With vdW-DF2, we obtain for α-RbN3 a calculated widest DOS gap near the Fermi level E_F of 3.999 eV and a calculated E_gap (HOMO-LUMO) of 3.999 eV.
Calculations on vanadium incorporated on the Ta sublattice in M'-type LuTaO4 (substitution level 1/4) with HSE06 yield a calculated widest DOS gap near the Fermi level E_F of 3.883 eV and a calculated E_gap (HOMO-LUMO) of 3.883 eV.
With HSE06, we obtain for Y2Sc3InN6 (P4mm) a calculated widest DOS gap near the Fermi level E_F of 1.233 eV and a calculated E_gap (HOMO-LUMO) of 1.233 eV.
Calculations on neutral antisite Pb on the S sublattice in MgPbSSe (P2/m) (supercell size: 32 atoms) with PBEsol yield a calculated widest DOS gap near the Fermi level E_F of 0.216 eV and a calculated E_gap (HOMO-LUMO) of 0.000 eV.
With PBEsol, we obtain for CaCu2O4 (Pmna) a calculated widest DOS gap near the Fermi level E_F of 0.816 eV and a calculated E_gap (HOMO-LUMO) of 0.816 eV.
With r2SCAN, we obtain for Mo incorporated on the Mg sublattice (site 2 of 2) in clinopyroxene MgGeO3 (25% Mo-doped) (remark: doubtful: the moment doesn't fit the electron count, so bands are partly filled on this k-mesh) a calculated widest DOS gap near the Fermi level E_F of 1.741 eV and a calculated E_gap (HOMO-LUMO) of 0.000 eV. Measurements on undoped MgGeO3 (Pbca) find an optical gap of 5.68 eV (polycrystal, 295 K, diffuse reflectance).
With PBE0+SOC, we obtain for neutral antisite As on the Ga sublattice (site 4 of 4) in InGa4P4As (R3m) (supercell size: 30 atoms) a calculated widest DOS gap near the Fermi level E_F of 1.291 eV and a calculated E_gap (HOMO-LUMO) of 1.291 eV.
With HSE06, we obtain for a neutral As vacancy (site 3 of 4) in BeAs2 (P2_1/c) (supercell size: 48 atoms) a calculated widest DOS gap near the Fermi level E_F of 0.594 eV, a calculated E_gap (HOMO-LUMO) of 0.594 eV, a net magnetic moment of the simulation cell (spin only) of 1 μ_B and a maximum spin magnetic moment on a single atom of 0.265 μ_B.
Calculations on Ag incorporated on the Pt sublattice in Hf2PtNiSi2 (R3m) (substitution level 1/4) with LDA yield a calculated widest DOS gap near the Fermi level E_F of 0.654 eV and a calculated E_gap (HOMO-LUMO) of 0.000 eV.
Calculations on P substituting for Se (site 5 of 5) in Hf2ZrSn2Se10 (P-3m1) (1 in 30) with HSE06+D3(BJ) yield a calculated widest DOS gap near the Fermi level E_F of 0.643 eV and a calculated E_gap (HOMO-LUMO) of 0.000 eV.
Calculations on the neutral He interstitial in ReO3-type AlF3 (supercell size: 64 atoms) with HSE06 yield a calculated widest DOS gap near the Fermi level E_F of 10.19 eV and a calculated E_gap (HOMO-LUMO) of 10.19 eV. In experiments on undoped AlF3 (R-3c), the band gap is 11.0 eV (approximate value).
Calculations on Sc incorporated on the Zr sublattice (site 2 of 2) in Lu4Zr3O12 (P-1) (substitution level 1/6) with RS-DDH yield a calculated widest DOS gap near the Fermi level E_F of 5.368 eV, a calculated E_gap (HOMO-LUMO) of 0.969 eV, a net magnetic moment of the simulation cell (spin only) of 1 μ_B and a maximum spin magnetic moment on a single atom of 0.399 μ_B.
With r²SCAN50, we obtain for a neutral Gd vacancy in Gd3Cu3Sb4 (I-43d) (supercell size: 40 atoms) (remark: doubtful: the k-mesh, or the interpolation on it, may be too coarse) a calculated widest DOS gap near the Fermi level E_F of 1.629 eV, a calculated E_gap (HOMO-LUMO) of 1.629 eV and a net magnetic moment of the simulation cell (spin only) of 80 μ_B.
With HSE06, we obtain for K incorporated on the Sr sublattice (site 1 of 2) in BaSr3Ti4O12 (P4/mmm) (substitution level 1/6) (remark: doubtful: the k-mesh, or the interpolation on it, may be too coarse) a calculated widest DOS gap near the Fermi level E_F of 3.208 eV. When Ba0.25Sr0.75TiO3 (alloy, Pm-3m) is measured, the band gap is 3.4 eV (film, UV-vis spectrophotometry).
With DD-r²SCANH, we obtain for Cd3Zn2S4Te (Imm2) a calculated widest DOS gap near the Fermi level E_F of 1.711 eV and a calculated E_gap (HOMO-LUMO) of 1.711 eV.
With r2SCAN, we obtain for Sn2Pt2S7Te (Cm) a calculated widest DOS gap near the Fermi level E_F of 0.661 eV and a calculated E_gap (HOMO-LUMO) of 0.661 eV.